Computed values

With revPBE+D3, we obtain for zinc-blende ZnS (#216) a bulk modulus of 78 GPa. As measured, it has a bulk modulus of 77.6 GPa (zincblende).
With HSE06, we obtain for rock-salt TaC (Fm-3m) a bulk modulus of 354 GPa. When TaC (Fm-3m) is measured, the bulk modulus is 330 GPa (298 K, isothermal).
Calculations on AlB2-type MgB2 (P6/mmm) with LDA yield a bulk modulus of 160 GPa. As measured, it has a bulk modulus of 155 GPa (hexagonal MgB2 (AlB2 type), powder, 300 K, synchrotron x-ray diffraction in diamond anvil cell).
Calculations on chromium(III) oxychloride (CrOCl) (#59) with r²SCANh, Reuss's bound, as under hydrostatic pressure yield a bulk modulus of 14 GPa. Measurements on CrOCl (Pmmn) find a bulk modulus of 29 GPa (orthorhombic FeOCl-type layered ambient phase, single crystal, single-crystal x-ray diffraction in diamond anvil cell).
With BLYP, we obtain for honeycomb lithium iridate a bulk modulus of 107 GPa. As measured, Li2IrO3 (C2/m) has a bulk modulus of 106 GPa (single crystal, synchrotron single-crystal XRD to 3.8 GPa).
With PBE, we obtain for Mg2Pb (Fm-3m) a bulk modulus of 35 GPa. In experiments on it, the bulk modulus is 38.6 GPa.
Calculations on diaspore (aluminium oxyhydroxide) with r2SCAN yield a bulk modulus of 157 GPa. As measured, it has a bulk modulus of 145.3 GPa (ultrasonics by Haussühl).
With r²SCANh, we obtain for K2Zn(CN)4 (Fd-3m) a bulk modulus of 19 GPa.
With vdW-DF-cx, we obtain for rock-salt LaTe (Fm-3m) a bulk modulus of 62 GPa. Measurements on it find a bulk modulus of 60.6 GPa.
Calculations on alpha-tungsten monoboride with PBEsol, Reuss's bound at 300 K, on the crystal relaxed again in that yield a bulk modulus of 350 GPa. In experiments on it, the bulk modulus is 381 GPa (powder, radial X-ray diffraction in a diamond anvil cell to 36 GPa).
With BLYP, we obtain for kagome-staircase nickel orthovanadate a bulk modulus of 121 GPa. In the lab, it shows a bulk modulus of 139 GPa (kagome staircase, orthorhombic, 298 K, third-order Birch-Murnaghan fit, hydrostatic data up to 7.6 GPa, synchrotron powder XRD).
Calculations on rock-salt LiCl (Fm-3m) with r²SCAN+rVV10 yield a bulk modulus of 37 GPa. Experiment gives it a bulk modulus of 31.68 GPa (rock salt, 295 K, adiabatic, ultrasonic pulse).